Computed values

When Sr2InReN4 (strontium indium rhenium nitride) (P-1) is calculated with DFT (r2SCAN), the G is 31.7 GPa, the Young's modulus is 81.2 GPa, the Poisson's ratio ν is 0.28, the density is 6.05 g cm⁻³, the bulk modulus under hydrostatic loading is 56.8 GPa and the universal anisotropic index is 0.72. We ran DFT (r2SCAN) on intermetallic Y2Pd3AuGa4 (P-4m2) and found that its G is 19.9 GPa, its Young's modulus is 56.5 GPa, its Poisson's ratio ν is 0.42, its density is 8.67 g cm⁻³, its bulk modulus under hydrostatic loading is 113 GPa and its universal anisotropic index is 2.9. When WMo2O6 (tungsten molybdenum oxide) (P4_2/mnm) is calculated with r²SCAN+U, the G is 78.5 GPa, the Young's modulus is 210 GPa, the Poisson's ratio ν is 0.34, the density is 7.33 g cm⁻³, the bulk modulus under hydrostatic loading is 218 GPa and the universal anisotropic index is 2.7. When Co2P2O7·2H2O (P2_1/c) is calculated with r²SCAN+U, the G is 37.9 GPa, the Young's modulus is 97.0 GPa, the Poisson's ratio ν is 0.28, the density is 3.35 g cm⁻³, the bulk modulus under hydrostatic loading is 70.9 GPa and the universal anisotropic index is 0.53. We ran DFT (r2SCAN) on Ta4Nb4Mo3 (C2/m) and found that its G is 52.6 GPa, its Young's modulus is 146 GPa, its Poisson's ratio ν is 0.38, its density is 12.1 g cm⁻³, its bulk modulus under hydrostatic loading is 207 GPa and its universal anisotropic index is 0.48. We ran DFT (r2SCAN) on intermetallic Sc2Ru4Ga3 (C2/m) and found that its G is 67.4 GPa, its Young's modulus is 178 GPa, its Poisson's ratio ν is 0.32, its density is 8.58 g cm⁻³, its bulk modulus under hydrostatic loading is 164 GPa and its universal anisotropic index is 0.55. We ran r²SCAN+rVV10 on La4SnSb2 (lanthanum tin antimonide) (I-42d) and found that its G is 28.1 GPa, its Young's modulus is 72.3 GPa, its Poisson's ratio ν is 0.29, its density is 6.65 g cm⁻³, its bulk modulus under hydrostatic loading is 56.6 GPa and its universal anisotropic index is 0.23. When intermetallic ZrCo4Sn6 (I-42m) is calculated with DFT (r2SCAN), the G is 53.2 GPa, the Young's modulus is 139 GPa, the Poisson's ratio ν is 0.30, the density is 8.55 g cm⁻³, the bulk modulus under hydrostatic loading is 118 GPa and the universal anisotropic index is 0.38. Measurements on InSbO4 (monoclinic) find a density of 6.89 g/cm³. When InSbO4 (indium antimonate) (P2_1/c) is calculated with DFT (r2SCAN), the G is 90.7 GPa, the Young's modulus is 235 GPa, the Poisson's ratio ν is 0.29, the density is 6.81 g cm⁻³, the bulk modulus under hydrostatic loading is 185 GPa and the universal anisotropic index is 1.6. When intermetallic CaPd4Bi12 (Im-3) is calculated with r²SCAN+rVV10, the G is 17.2 GPa, the Young's modulus is 47.7 GPa, the Poisson's ratio ν is 0.39, the density is 10.2 g cm⁻³, the bulk modulus under hydrostatic loading is 70.7 GPa and the universal anisotropic index is 1.3. When Y3Mg3PdCuAu (P-6) is calculated with DFT (r2SCAN), the G is 22.6 GPa, the Young's modulus is 61.3 GPa, the Poisson's ratio ν is 0.36, the density is 5.96 g cm⁻³, the bulk modulus under hydrostatic loading is 71.5 GPa and the universal anisotropic index is 1.8. When C5H9NO2 (P2_12_12_1) is calculated with r²SCAN+rVV10, the G is 8.6 GPa, the Young's modulus is 22.6 GPa, the Poisson's ratio ν is 0.31, the density is 1.47 g cm⁻³, the bulk modulus under hydrostatic loading is 19.1 GPa and the universal anisotropic index is 1.2. When SrNi2Pt (R-3m) is calculated with DFT (r2SCAN), the G is 36.4 GPa, the Young's modulus is 96.5 GPa, the Poisson's ratio ν is 0.33, the density is 8.55 g cm⁻³, the bulk modulus under hydrostatic loading is 84.2 GPa and the universal anisotropic index is 6.0. We ran DFT (r2SCAN) on PdGaF6 (P-1) and found that its G is 34.2 GPa, its Young's modulus is 81.7 GPa, its Poisson's ratio ν is 0.20, its density is 5.00 g cm⁻³, its bulk modulus under hydrostatic loading is 41.2 GPa and its universal anisotropic index is 3.5. We ran r²SCAN+rVV10 on Ag2GeTeS2 (Imm2) and found that its G is 12.4 GPa, its Young's modulus is 34.7 GPa, its Poisson's ratio ν is 0.40, its density is 5.35 g cm⁻³, its bulk modulus under hydrostatic loading is 56.4 GPa and its universal anisotropic index is 1.5. We ran DFT (r2SCAN) on intermetallic Nb2VSn (Ama2) and found that its G is 51.0 GPa, its Young's modulus is 138 GPa, its Poisson's ratio ν is 0.35, its density is 8.31 g cm⁻³, its bulk modulus under hydrostatic loading is 154 GPa and its universal anisotropic index is 0.74. When ScSe5 (scandium selenide) (Cmcm) is calculated with r²SCAN+rVV10, the G is 9.7 GPa, the Young's modulus is 26.1 GPa, the Poisson's ratio ν is 0.35, the density is 4.73 g cm⁻³, the bulk modulus under hydrostatic loading is 24.9 GPa and the universal anisotropic index is 7.5. In the lab, Ba4Al5 (P63/mmc) shows a density of 3.88 g/cm³ (single crystal, measured density). When Ba4Al5 (P63/mmc) is calculated with DFT (r2SCAN), the G is 22.4 GPa, the Young's modulus is 53.6 GPa, the Poisson's ratio ν is 0.19, the density is 3.94 g cm⁻³, the bulk modulus under hydrostatic loading is 29.3 GPa and the universal anisotropic index is 0.17. When YSb3S6 (P21/m) is calculated with r²SCAN+rVV10, the G is 20.2 GPa, the Young's modulus is 50.7 GPa, the Poisson's ratio ν is 0.26, the density is 4.40 g cm⁻³, the bulk modulus under hydrostatic loading is 31.6 GPa and the universal anisotropic index is 1.4. When intermetallic TiV5Sn2 (P-4m2) is calculated with DFT (r2SCAN), the G is 61.9 GPa, the Young's modulus is 158 GPa, the Poisson's ratio ν is 0.27, the density is 6.90 g cm⁻³, the bulk modulus under hydrostatic loading is 117 GPa and the universal anisotropic index is 0.27. Experimentally, NiH (Fm-3m) has a bulk modulus of 191 GPa (gamma2, fcc metal lattice with octahedral H (rocksalt), powder, 300 K, x-ray diffraction equation of state). We ran DFT (r2SCAN) on rocksalt nickel hydride and found that its G is 73.1 GPa, its Young's modulus is 197 GPa, its Poisson's ratio ν is 0.35, its density is 7.96 g cm⁻³, its bulk modulus under hydrostatic loading is 218 GPa and its universal anisotropic index is 0.16. We ran r²SCAN+rVV10 on Y5GeSe5 (C2/m) and found that its G is 44.2 GPa, its Young's modulus is 109 GPa, its Poisson's ratio ν is 0.23, its density is 5.29 g cm⁻³, its bulk modulus under hydrostatic loading is 66.8 GPa and its universal anisotropic index is 0.80. When Tb2RuB6 (Pbam) is calculated with DFT (r2SCAN), the G is 187 GPa, the Young's modulus is 431 GPa, the Poisson's ratio ν is 0.15, the density is 8.27 g cm⁻³, the bulk modulus under hydrostatic loading is 207 GPa and the universal anisotropic index is 0.07. We ran r²SCAN+rVV10 on Na3BaSr2Sb3 (sodium barium strontium antimonide) (Amm2) and found that its G is 23.2 GPa, its Young's modulus is 55.9 GPa, its Poisson's ratio ν is 0.20, its density is 4.23 g cm⁻³, its bulk modulus under hydrostatic loading is 31.3 GPa and its universal anisotropic index is 0.10.